DFT results

[PBE0] HfSiO₄ in P2₁, monoclinic: calculated band gap = 7.06 eV [measured: HfSiO4 (amorphous): band gap = 6.0 eV]
[PBEsol] magnesium cadmium zinc sulfide (MgCdZn₂S₄) in Amm2, orthorhombic: hole mass (harmonic mean over directions) = 0.491 m_e
[HSE06] yttrium scandium indium nitride (YScInN₃) in C2/m, monoclinic, at 16 GPa: calculated band gap = 2.12 eV
[PBEsol] sodium bismuth telluride (NaBiTe₂) in P4/mmm, tetragonal: mean Fermi velocity = 3.499 10⁵ m/s
[PBEsol] PdAg2ZnAl4 in Amm2: calculated band gap = 0.00 eV
[rev-vdW-DF2] Sn₄S₂SeTe in Pm, monoclinic, +0.5% biaxial strain in the (100) plane: calculated band gap = 0.50 eV
[SCAN] Co-Cu compound CoCu in Pm3̄m, cubic, on the lattice of CoPd: calculated band gap = 0.00 eV
[PBEsol] tantalum vanadium oxide (Ta₃VO₁₀) in Pm, monoclinic: hole mass (harmonic mean over directions) = 3.093 m_e
[PBEsol] lanthanum bismuth oxide (LaBiO₃) in R3c, rhombohedral, +2% uniaxial strain along [0001], other dimensions held: calculated band gap = 3.14 eV
[BLYP] B20 RuGe, at 8 GPa: volume = 15.0 Å³/atom
[r2SCAN] Al-V compound AlV in P6̄m2, hexagonal: calculated band gap = 0.00 eV
[r2SCAN] strontium hafnium lead oxide (Sr₂HfPbO₆) in Fm3̄m, cubic, on the lattice of Sr2TiPbO6 (remark: doubtful): hole mass (harmonic mean over directions) = 0.625 m_e
[LDA] ruthenium oxide (RuO₂) in P4₂/mnm, tetragonal, at 9 GPa: volume = 9.8 Å³/atom [measured: RuO2 (P42/mnm) at ambient pressure: volume = 10.46 Å³/atom (diffraction)]
[PBEsol] zircon (ZrSiO₄), +0.5% biaxial strain in the (100) plane: hole mass (harmonic mean over directions) = 2.351 m_e, energy relative to the unstrained cell = 0.750 meV/atom, mean in-plane stress, positive in tension = 2.568 GPa
[LDA] TaTiS₂Se₂ in C2/m, monoclinic: density of states within about 0.2 eV of the Fermi level = 0.436 states/eV per atom
[PBE] hafnium zirconium niobium oxide (HfZr₂NbO₈) in Pmm2, orthorhombic, +1.2% biaxial strain in the (001) plane: volume = 11.5 Å³/atom
[PET-OMat-S+D3(BJ) (machine-learned potential)] Al8Se5S3 in Pm, +1.6% biaxial strain in the (001) plane: energy relative to the unstrained cell = 4.250 meV/atom, mean in-plane stress, positive in tension = 1.780 GPa
[PBE] gallium aluminum nitride (GaAlN₂) in P3m1, trigonal: lattice constant a = 3.173 Å, lattice constant c = 5.147 Å, density = 4.613 g/cm³, mean distance to the nearest neighbour = 1.923 Å
[r2SCAN+D3(BJ)-ATM] strontium titanium tin oxide (Sr₂TiSnO₆) in Pmm2, orthorhombic, at 7.5 GPa (remark: doubtful): hole mass (harmonic mean over directions) = 1.116 m_e
[PBEsol] Al3Au in Pm-3m: volume = 16.2 Å³/atom
[MACE-MPA-0 (machine-learned potential)] zinc niobium selenide (ZnNb₂Se₆) in P4₂/mnm, tetragonal, at 4 GPa: volume = 22.5 Å³/atom
[PBE] Ni-Ag-Cu compound NiAgCu₂ in R3m, rhombohedral, +2% uniaxial strain along [0001], other dimensions held: density of states within about 0.2 eV of the Fermi level = 0.587 states/eV per atom, mean Fermi velocity = 5.084 10⁵ m/s, energy relative to the unstrained cell = 3.258 meV/atom, uniaxial stress, positive in tension = 4.013 GPa
[PBE] Ag₂PdP₂O₇ in C2/c, monoclinic, +2% biaxial strain in the (010) plane, other dimensions held: calculated band gap = 1.08 eV
[PBEsol] KLaNbRuO₆ in F4̄3m, cubic, -1.5% uniaxial strain along [111] (remark: doubtful): density of states within about 0.2 eV of the Fermi level = 0.393 states/eV per atom, spin polarisation near the Fermi level = -25.51 %, largest spin moment on one atom = 0.451 μB
[PBEsol] alpha-Na₂MoO₄, +1% biaxial strain in the (001) plane: energy relative to the unstrained cell = 0.852 meV/atom, mean in-plane stress, positive in tension = 1.061 GPa
[r2SCAN+rVV10] alpha-Sn in Fd3̄m, cubic (remark: without LO-TO splitting): highest zone-center phonon = 194 cm-1 [measured: Sn (diamond cubic (alpha-Sn), Fd-3m): highest zone-centre phonon = 198 cm⁻¹ (film, 300 K, Raman spectroscopy)]
[AM05+U] CoNi₂SO₆ in R3, rhombohedral: electron effective mass = 0.47 m_e
[PBEsol] indium gallium arsenide (In₂GaAs₃) in Imm2, orthorhombic, on the lattice of In2GaSb3: calculated band gap = 0.00 eV
[PET-OMat-S (machine-learned potential)] L21 MoCo₂Ge (remark: without LO-TO splitting): highest zone-center phonon = 190 cm-1
[PBEsol] HgTe in P3221, +2.25% biaxial strain in the (0001) plane, other dimensions held: energy relative to the unstrained cell = 5.456 meV/atom, mean in-plane stress, positive in tension = 1.203 GPa
[rev-vdW-DF2] tantalum molybdenum selenide (TaMoSe₄) in P2/m, monoclinic, at 0.5 GPa: calculated band gap = 0.00 eV
[PBE] Zn₂STe in R3m, rhombohedral, +2.25% uniaxial strain along [0001], other dimensions held: energy relative to the unstrained cell = 3.435 meV/atom, uniaxial stress, positive in tension = 2.273 GPa